First-principles data

r²SCAN predicts that orthorhombic CuIrO4 (Cmmm, orthorhombic) has a formation energy per atom of -0.74 eV atom⁻¹.

r²SCAN+U predicts that rhombohedral ordered Cd0.125Zn0.875NiO2 (R-3m, rhombohedral) has a formation energy per atom of -1.37 eV atom⁻¹.

HSE06 predicts that rhombohedral Sc3GaO6 (R-3, rhombohedral) has a formation energy per atom of -3.28 eV atom⁻¹.

r²SCAN predicts that orthorhombic Mg2VO4Cl (Pbcm, orthorhombic) has a formation energy per atom of -2.67 eV atom⁻¹.

r²SCAN gives PtAs (P-3m1) a formation energy per atom of -0.40 eV atom⁻¹.

PBEsol predicts that rock-salt LuTe (Fm-3m) has a formation energy per atom of -1.11 eV atom⁻¹.

r²SCAN predicts that orthorhombic Ti2ZnGe3 (Amm2, orthorhombic) has a formation energy per atom of -0.40 eV atom⁻¹.

r²SCAN gives orthorhombic ZrMoAl (Amm2, orthorhombic) a formation energy per atom of -0.37 eV atom⁻¹.

r²SCAN gives tetragonal SrMnGe (P4/nmm, tetragonal) a formation energy per atom of -0.58 eV atom⁻¹.

rev-vdW-DF2 predicts that orthorhombic AgCuSe4 (P2_12_12_1, orthorhombic) has a formation energy per atom of 0.02 eV atom⁻¹.

r²SCAN+U gives alpha-Cu3V2O8 (P-1) a formation energy per atom of -1.64 eV atom⁻¹.

r²SCAN+rVV10 predicts that orthorhombic LaLuSe3 (Cmcm, orthorhombic) has a formation energy per atom of -2.25 eV atom⁻¹.

r²SCAN predicts that tetragonal Sc4Ni2Hg5 (I4/mmm, tetragonal) has a formation energy per atom of -0.32 eV atom⁻¹.

r²SCAN gives orthorhombic Ca2Zn5Si (Cmcm, orthorhombic) a formation energy per atom of -0.33 eV atom⁻¹.

r²SCAN predicts that tetragonal ordered Hf3Ge0.875Si0.125O8 (P-42m, tetragonal) has a formation energy per atom of -3.33 eV atom⁻¹.

HSE06 gives zinc-blende ZnS (F-43m, cubic) a formation energy per atom of -0.97 eV atom⁻¹. Experiment gives it a formation enthalpy of -1.068 eV/atom.